Calculated properties

| compound | symmetry | system | method | remark | result | lab value |
|---|---|---|---|---|---|---|
| Sc$_{6}$CoNi | Pmmm, orthorhombic | uniaxial [010] strain of +2.4%, laterally clamped | DFT (PBEsol) | - | electronic density of states near the Fermi level (within about 0.2 eV) 1.481 states/eV per atom; DOS spin polarization near E$_{F}$ 1.10 %; highest spin moment of any atom 0.266 Bohr magnetons; elastic strain energy 4.061 meV/atom; tension-positive uniaxial stress 2.905 GPa | - |
| D022 NbPd$_{3}$ | - | under 8 GPa | DFT (r2SCAN) | - | relative volume change -3.309 % | - |
| tungsten diarsenide | C2/m, monoclinic | under biaxial strain of +2.4% in the (100) plane | DFT (r2SCAN) | - | reflectance (589 nm) 46.83 %; optical constant n at 589 nm 4.423; absorption index k at 589 nm 1.966; optical constant n at 193 nm 1.829; absorption index k at 193 nm 3.065 | - |
| TaP2 | P6/mmm | - | RPA@r²SCAN | - | E$_{f}$ 0.29 eV/atom | - |
| CaMgP$_{2}$Te$_{3}$Se$_{3}$ | P1, triclinic | - | M06-SX | - | calculated lowest direct band-gap energy E$_{dir}$ 2.547 eV | - |
| UFeGa | P$\bar{6}$2m, hexagonal | [0001] axis strained uniaxially by +0.8% | MACE-MPA-0 (machine-learned potential) | - | atomic volume 16.4 Å³/atom | - |
| SrCu2O2 | I41/amd | - | DFT (PBEsol) | - | calculated band gap 1.70 eV | band gap 3.2 eV (p-type) |
| delafossite copper indium oxide | - | [1$\bar{1}$00] axis strained uniaxially by -0.5% | SevenNet-l3i5+D3(BJ) (machine-learned potential) | - | atomic volume 13.8 Å³/atom | unstrained CuInO2 (R-3m): volume 13.60 Å³/atom (diffraction) |
| Cu2CdGeTe4 | Ama2 | on the lattice of Cu2CdSiTe4 | hybrid DFT (HSE06) | - | calculated band gap 0.41 eV | - |
| MnCu$_{2}$ | Immm, orthorhombic | - | DFT (PBEsol) | - | atomic volume 12.0 Å³/atom | - |
| HfMnCoPt | Pmmm | - | DFT (LDA) | - | calculated band gap 0.00 eV | - |
| CsLiIrCl$_{6}$ | P312, trigonal | - | MACE-MPA-0 (machine-learned potential) | - | bulk modulus B 14 GPa | - |
| NaMoF$_{6}$ | Fm$\bar{3}$m, cubic | - | DFT (r2SCAN) | - | DOS spin polarization near E$_{F}$ 100 %; highest spin moment of any atom 0.886 Bohr magnetons | - |
| Rb$_{3}$AlF$_{6}$ | I4/m, tetragonal | - | DFT (r2SCAN) | doubtful | harmonic mean of the directional hole effective masses 8.439 m0 | - |
| Fe$_{6}$IrGa | R$\bar{3}$m, rhombohedral | - | DFT (PBEsol) | - | second-order elastic constant C$_{13}$ 106.1 GPa; second-order elastic constant C$_{33}$ 398.6 GPa; second-order elastic constant C$_{44}$ 62.40 GPa; highest spin moment of any atom 2.473 Bohr magnetons; polycrystalline Poisson's ratio ν (Hill average) 0.336; isotropic aggregate V$_{P}$ 5.404 km s⁻¹ | - |
| CsTlF2 | Amm2 | - | PET-MAD-S 1.6 (machine-learned potential) | - | softest optical mode frequency at q = 0 (negative if unstable) -74.69 cm⁻¹ | - |